Computed values

cubic BaF2 in Fm-3m, at 2.5 GPa / GGA-PBEsol (remark: without LO-TO splitting) / highest phonon wavenumber at q = 0 (without LO–TO splitting): 261 cm⁻¹; vs lab value: BaF2 (fluorite, Fm-3m) at ambient pressure: highest zone-centre phonon 240.9 cm⁻¹ (single crystal, 300 K, Raman spectroscopy)
AlBNAs in R3m, [0001] axis strained uniaxially by -3% / SCAN / V/N: 12.0 Å³/atom
Mg₃ScB₈ in P6/mmm / GGA-PBEsol (remark: doubtful) / C12: 45.84 GPa
CsAu in Pm-3m, at 4.5 GPa / PBE0 / calculated minimum vertical band gap: 1.590 eV